First-principles data

compound  symmetry  case  method  remark  result  experiment
β-trilithium tantalate  -  -  HSE12  -  theoretical band gap 6.7 eV  smallest direct gap = 4.85 eV (diffuse reflectance)
Co-Cu-In compound CoCu$_{2}$In$_{3}$  P-3m1  -  HSEsol  -  DOS within ~0.2 eV of E$_{F}$ 0.255 states/eV per atom  -
Fe-Pd-Ni compound Fe$_{2}$Pd$_{3}$Ni$_{3}$  Pmmm  -  vdW-DF-cx  -  DOS within ~0.2 eV of E$_{F}$ 0.841 states/eV per atom; DOS spin polarization near E$_{F}$ -62.75 %; maximum local spin moment 3.054 μ_B  -
In$_{7}$AlN$_{4}$P$_{4}$  P3m1  -  PET-OMat-S (machine-learned potential)  without LO-TO splitting  maximum zone-center phonon frequency (no LO-TO splitting) 511 cm^-1  -
ordered Cs$_{1.5}$K$_{1.5}$P  R-3m  -  SG4  -  atomic volume 48 Å³/atom  -
GaSeF  P6$_{3}$mc  -  HSE12  -  theoretical band gap 1.8 eV  -
RePt3  P63/mmc  -  WC  -  theoretical band gap 0.0 eV  -
Ag$_{2}$CdSiSTe$_{3}$  Cm  -  PET-MAD-S 1.6 (machine-learned potential)  -  modulus of rigidity (Hill average) 14.13 GPa; VRH-averaged elastic modulus E 38.38 GPa; Poisson's ratio (Voigt–Reuss–Hill average) 0.358; longitudinal sound velocity v$_{l}$ (polycrystalline) 3.398 km s⁻¹; aggregate shear-wave velocity V$_{S}$ 1.599 km s⁻¹; Debye temperature from elastic constants 174.5 K  -
germanium oxide (GeO$_{2}$)  C2/m  -  SevenNet-l3i5 (machine-learned potential)  -  enthalpy of formation -1.6 eV atom⁻¹  GeO2 (phase not stated): formation enthalpy = -538 kJ/mol (298 K)
Pd-Sn compound Pd$_{3}$Sn$_{7}$  Im-3m  -  DFT-PBEsol  -  enthalpy of formation -0.3 eV atom⁻¹  -
ordered Ga$_{0.75}$Al$_{0.25}$Sb  Cm  -  DFT-r2SCAN  -  m$_{e}$* 0.05 m_0  -
C$_{16}$H$_{30}$Si$_{2}$  P-1  pressure: 0.5 GPa  HSE06+D3(BJ)  doubtful  m$_{e}$* 6.63 m_0  -